We ran HSE12s+SOC on CaLuSe2 [R-3m, rhombohedral] and found that its calculated E_g is 0.0 eV.

When CsZnInCl6 [P312, trigonal] is calculated with DFT (r2SCAN) (remark: doubtful), the hole conductivity effective mass (directional harmonic mean) is 2.853 m_0.

We ran DFT-PBEsol on Pb3ZnS2Se2 [R3m, rhombohedral] (lattice parameters set to Pb3CdS2Se2 values) (remark: without LO-TO splitting) and found that its highest phonon wavenumber at q = 0 (without LO–TO splitting) is 223 cm^-1.

When Pb3CdSnS5 [R3m, rhombohedral] is calculated with PET-OMat-S (machine-learned potential) (remark: without LO-TO splitting), the highest phonon wavenumber at q = 0 (without LO–TO splitting) is 240 cm^-1.

We ran DFT (r2SCAN) on Mg3CdO4 [Pmmm] and found that its calculated E_g is 2.6 eV.

When MgTa2Zr [P4mm, tetragonal] is calculated with DFT (r2SCAN) (remark: doubtful), the ⟨v_F⟩ is 2.671 10⁵ m/s and the Drude plasma energy ħω_p along the c axis is 2.757 eV.

We ran DFT (r2SCAN) on RbK2InCl4 [P2/m, monoclinic] and found that its volume is 33 Å³ per atom.

When Hf2InN [P6_3/mmc, hexagonal] is calculated with DFT (r2SCAN), the electrical resistivity at 300 K is 24 uOhm cm.

We ran DFT-PBEsol on Mn2W [C2/m, monoclinic] and found that its mean distance between the Mn site and its first-shell neighbors is 2.678 Å.

We ran PET-OMat-S (machine-learned potential) on Zn4SSe2Te [I-4, tetragonal] and found that its volume is 24 Å³ per atom.

When SnGe4 [Imma] (+2.4% biaxial strain in the (100) plane, other dimensions held) is calculated with PET-OMat-S (machine-learned potential) (remark: without LO-TO splitting), the highest phonon wavenumber at q = 0 (without LO–TO splitting) is 249 cm^-1.

When CaHfPt2Sn [I-4m2, tetragonal] (lattice parameters set to CaTiPt2Sn values) is calculated with PET-OMat-S (machine-learned potential) (remark: without LO-TO splitting), the highest phonon wavenumber at q = 0 (without LO–TO splitting) is 196 cm^-1.

When YGaN2 [P-4m2] is calculated with DFT (LDA), the effective mass of electrons is 0.23 m_0.

We ran DFT (r2SCAN) on In3GaP4 [P-43m, cubic] and found that its highest Γ-point phonon frequency of the simulation cell is 334.9 cm^-1 and its formation energy referenced to the F-43m phases of InP and GaP is 18.91 meV/atom.

When MgPdInSn [P3m1, trigonal] is calculated with PET-MAD-S 1.6 (machine-learned potential), the lowest optical phonon frequency at Γ (imaginary shown as negative) is 71.82 cm^-1.

When In4Ga2N5As [P3m1] is calculated with DFT-PBEsol, the volume is 16 Å³ per atom.

Experimentally, unstrained W (Pm-3n) has a volume of 16.42 Å³/atom (diffraction). We ran DFT-PBEsol on wolfram [Pm-3n, cubic] (ε_biax = +0.75% in the (001) plane) and found that its volume is 16 Å³ per atom.

When ferroelectric LN [R3c, rhombohedral] (ε_biax = +2% in the (0001) plane) is calculated with PET-OMat-S (machine-learned potential), the total energy per atom referenced to zero strain is 5.264 meV/atom and the mean biaxial stress (tension positive) is 3.600 GPa.

We ran PET-MAD-S 1.6 (machine-learned potential) on Cs4AuAgAs2 [C2/m, monoclinic] (remark: without LO-TO splitting) and found that its highest phonon wavenumber at q = 0 (without LO–TO splitting) is 209 cm^-1.

We ran DFT-PBEsol on B6AsP3Sb2 [P1] and found that its effective mass of electrons is 0.29 m_0.

We ran rVV10 on ZrWSe2Te2 [P-6m2, hexagonal] and found that its average nearest-neighbor distance ⟨d_NN⟩ is 2.776 Å.

We ran DFT (r2SCAN) on ScGaN2 [R-3m, rhombohedral] (uniaxially strained by +1% along [0001]) and found that its mean transverse strain ε_trans is -0.171 %.

When Zr2N2Se [P6_3/mmc, hexagonal] ((0001) plane strained biaxially by +1%, remaining dimensions unchanged) is calculated with GLLB-SC, the calculated lowest direct band-gap energy E_dir is 2.480 eV.

When Li6S2Se [I4/mmm, tetragonal] is calculated with PET-OMAD-S+D3(BJ) (machine-learned potential), the elastic constant C44 is 35.43 GPa, the Voigt-Reuss-Hill Poisson ratio ν_VRH is 0.194, the isotropic aggregate V_P is 6.216 km s⁻¹, the speed of sound (shear waves, polycrystal) is 3.832 km s⁻¹ and the θ_D from elastic constants is 511.7 K.

When strontium zincate [Pnma, orthorhombic] is calculated with DFT (r2SCAN) (remark: without LO-TO splitting), the highest phonon wavenumber at q = 0 (without LO–TO splitting) is 652 cm^-1.

We ran hybrid DFT (HSE06) on Ba2Au [P-3m1] and found that its volume is 52 Å³ per atom.

When HgSc2Se4 [P-42m] is calculated with hybrid DFT (HSE06), the E_f is -1.3 eV per atom.

When VPd2Pt [P4/mmm] is calculated with PBEsol+DMFT, the max. long-lived d moment (PM state) is 1.457 μB, the max. d-shell μ_inst is 2.288 μB and the QP mass enhancement is 2.261.

We ran hybrid DFT (HSE06) on Mo5PtAl2 [P-4m2, tetragonal] and found that its N(E) within ~0.2 eV of E_F is 0.507 states/eV per atom.

We ran DFT (r2SCAN) on ZrNb2Pt [P42/mmc] and found that its E_f is -0.5 eV per atom.

When Al2AsSb [P-4m2] is calculated with DFT-PBEsol, the elastic constant C13 is 46.14 GPa, the elastic constant C33 is 92.06 GPa, the elastic constant C44 is 42.82 GPa, the Voigt-Reuss-Hill Poisson ratio ν_VRH is 0.270, the H_V (empirical estimate) is 5.063 GPa and the isotropic aggregate V_P is 5.142 km s⁻¹.

We ran PBEsol+DMFT on VRu3 [P6_3/mmc, hexagonal] and found that its calculated E_g is 0.0 eV.